Task: estimate the DFT-r2SCAN result for Co9AgCu2 (space group No. 2) (P-1-type order, 50% pairs of dissimilar atoms).
Answer: net moment 1.41 μB per atom

Task: estimate the DFT-r2SCAN result for VAg6In (space group No. 123) (remark: not the ground state).
Answer: net moment 0.41 μB per atom

Task: estimate the DFT-r2SCAN result for TiCuAgF8 (space group No. 156) (P = 16 GPa) (remark: doubtful).
Answer: net moment 0.09 μB per atom

As measured, CrI3 (BiI3 type, R-3) has a saturation moment per atom of 0.775 μB.
Task: estimate the LDA+SOC result for chromium triiodide (space group No. 221).
Answer: net moment 1.05 μB per atom

Task: estimate the DFT-PBEsol result for Cu5Co6Ga (space group Cmmm).
Answer: net moment 0.78 μB per atom

Task: estimate the DFT-r2SCAN result for PdPt6Ni5 (space group No. 71).
Answer: net moment 0.58 μB per atom

Q: What does MS1 give for Co4Ni4N (space group No. 139)?
A: The net moment is 1.01 μB per atom.

Measurements on CrFeRhGe (alloy, Fm-3m) find a saturation moment per atom of 0.725 μB (3 K, saturation magnetisation from M-H curve).
Task: estimate the mBEEF result for CrFeRhGe (space group No. 216).
Answer: net moment 0.76 μB per atom

Task: estimate the DFT-HSE06 result for UPt2Si2 (space group No. 129).
Answer: net moment 0.43 μB per atom

Task: estimate the HSEsol result for barium iron niobate (space group No. 123) (P4/mmm before relaxation).
Answer: net moment 0.50 μB per atom

Q: What does DFT-r2SCAN give for dicalcium ruthenate (space group No. 64)?
A: The net moment is 0.29 μB per atom.

In the lab, UCu2Si2 (I4/mmm) shows a saturation moment per atom of 0.31 μB (single crystal, 4.2 K, magnetisation).
Q: What does DFT-r2SCAN give for UCu2Si2 (space group No. 129)?
A: The net moment is 0.49 μB per atom.

Task: estimate the AM05 result for Mn2NiMoO6 (space group No. 146) (P = 8 GPa).
Answer: net moment 0.77 μB per atom

Task: estimate the DFT-HSE06 result for Ni4Cu5Ru3 (space group No. 156).
Answer: net moment 0.66 μB per atom

Q: What does DFT-HSE06 give for Fe2Rh3Pt2 (space group No. 12) (remark: not the ground state)?
A: The net moment is 1.56 μB per atom.

Q: What does M06-SX give for CrAsSe (space group No. 29) (parallel spins)?
A: The net moment is 1.00 μB per atom.

Q: What does DFT-HSE06 give for RuPtAgAl (space group No. 216)?
A: The net moment is 0.51 μB per atom.

Q: What does PBE+U give for Ca3EuBi16 (space group No. 44)?
A: The net moment is 0.35 μB per atom.

Q: What does r²SCAN+rVV10 give for La2NiVO6 (space group R-3) (at 1.5 GPa)?
A: The net moment is 0.10 μB per atom.

Q: What does DFT-HSE06 give for Ba3Tb2O5Cl2 (space group No. 139) ((110) biaxial strain, ε = -1.2%)?
A: The net moment is 1.00 μB per atom.

Q: What does LDA+U give for C32H22CuN8O4S4 (space group No. 1)?
A: The net moment is 0.01 μB per atom.

Task: estimate the DFT-HSE06 result for Ba2CoAuN2 (space group No. 47) (lattice parameters set to Ba2CoCuN2 values).
Answer: net moment 0.00 μB per atom

Q: What does HISS give for Fe3PtNi2 (space group No. 156)?
A: The net moment is 1.84 μB per atom.

Q: What does WC give for UPtGa5 (space group No. 123) (remark: doubtful)?
A: The net moment is 0.11 μB per atom.